First-principles data

formula; symmetry; case; measured; theory; remark; result
LiBiO3; R-3c; -; LiBiO3 (Pccn): optical gap 1.8 eV (diffuse reflectance); GGA-PBE; -; calculated energy band gap 0.56 eV
La3MnBr3; Pm-3m; spins alternating (110) planes; -; GGA-PBE; -; "density ρ 5.197 g/cm3; mean NN distance 3.050 Å"
orthorhombic tridymite (silica); No. 20; -0.75% biaxial strain in the (001) plane; unstrained SiO2 (amorphous, fused silica): band gap 8.9 eV; mBJ; -; calculated energy band gap 8.76 eV
Al6P5As; No. 115; -; -; GGA-PBEsol; -; "density ρ 2.603 g/cm3; mean NN distance 2.378 Å; cell parameter a 3.892 Å; c 16.50 Å; average nearest-neighbor distance at the 4-coordinate Al site 2.383 Å"
YAlO3; C2/m; -; -; MACE-MPA-0+D3(BJ) (machine-learned potential); without LO-TO splitting; ω_max(Γ) 712 cm-1
ordered Sn1.5Ge1.5As4; No. 146; -; -; r²SCAN; -; formation energy from the elements 0.13 eV/atom
L12 LaTl3; Pm-3m; -; a = 4.806 Å (experimental value quoted from Gambino et al. 1968); GGA-PBEsol; -; "density ρ 11.34 g/cm3; mean NN distance 3.389 Å; cell parameter a 4.793 Å; average nearest-neighbor distance at the 12-coordinate Tl site 3.389 Å"
ZrTe2I2; -; atomically thin sheet; -; r²SCAN; -; electron affinity 4.30 eV